Band gap, by material and method

CaPtSi3 (I4mm)
- calculated, PBEsol: 0.00 eV
- calculated, r2SCAN: 0.00 eV
- calculated, HSE06: 0.00 eV
- lab: 0 eV (a metal, no gap)

Y3Os8B6 (Fmmm)
- calculated, PBE: 0.00 eV
- calculated, r2SCAN: 0.00 eV
- calculated, r²SCAN+rVV10: 0.00 eV
- lab: 0 eV (a metal, no gap)

B2 VRu
- calculated, GW (G0W0@PBE): 0.00 eV
- calculated, GW (G0W0@PBEsol): 0.00 eV
- calculated, PBEsol: 0.00 eV
- lab: 0 eV (CsCl type, a metal, no gap)

YCoGe (Pnma)
- calculated, r²SCAN+rVV10: 0.00 eV
- calculated, r2SCAN: 0.00 eV
- calculated, PBEsol: 0.00 eV
- lab: 0 eV (a metal, no gap)